With r²SCAN+rVV10, we obtain for RuIrO₅ (No. 31) a highest magnetic moment on any atom of 0.57 μ_B, a saturation magnetisation μ_0M_s of 0.00 T, a Fermi-level spin polarization magnitude of 0.00 % and an energy advantage of parallel spin alignment over the best alternative arrangement of -25.7 meV per magnetic atom.

Calculations on B20 MnSi (P213) with DFT (PBEsol) yield a highest magnetic moment on any atom of 0.91 μ_B, a saturation magnetisation μ_0M_s of 0.48 T, a Fermi-level spin polarization magnitude of 32 % and an energy advantage of parallel spin alignment over the best alternative arrangement of 20 meV per magnetic atom. As measured, it has an ordered moment of 0.4 μB (cubic B20, for Mn, 0 K) and a saturation magnetisation of 0.188 T (field-induced saturation, low temperature).